[PET-OMat-S+D3(BJ) (machine-learned potential)] HfSSe (R3m): volume = 22.6 Å³/atom
[Stillinger-Weber (force field)] ordered CdS0.75Se0.25 (P-43m), +1% strain applied along the [110] axis: volume = 25.7 Å³/atom
[PBE] Ni2PtCoSi4 (P21/m), (001) plane strained biaxially by -1.6%: volume = 12.7 Å³/atom
[PBEsol] Al5BP6 (Cm): volume = 18.7 Å³/atom
[SCAN] wurtzite indium nitride: volume = 15.6 Å³/atom [measured: volume = 15.39 Å³/atom (diffraction)]
[rigid-ion Morse (force field)] Zn4GeSiO8 (I-4), +4.5% strain applied along the [100] axis: volume = 11.8 Å³/atom
[PBE] NiTiGeSi (Pm), (001) plane strained biaxially by +0.8%: volume = 14.7 Å³/atom
[GFN1-xTB (tight binding)] PbGe9 (Imm2), -4.5% strain applied along the [100] axis: volume = 25.2 Å³/atom
[PBEsol] Rb4TiPtBr12 (P-3m1): volume = 32.1 Å³/atom
[rSCAN] B3 beryllium selenide, -3.6% strain applied along the [111] axis: volume = 16.7 Å³/atom
[r2SCAN] NbLa3O7 (Cmcm), +2.4% strain applied along the [100] axis: volume = 15.0 Å³/atom [measured: unstrained NbLa3O7 (Cmcm): volume = 15.01 Å³/atom (diffraction)]
[MACE-MPA-0 (machine-learned potential)] Sn2BiKO6 (C2/m): volume = 18.6 Å³/atom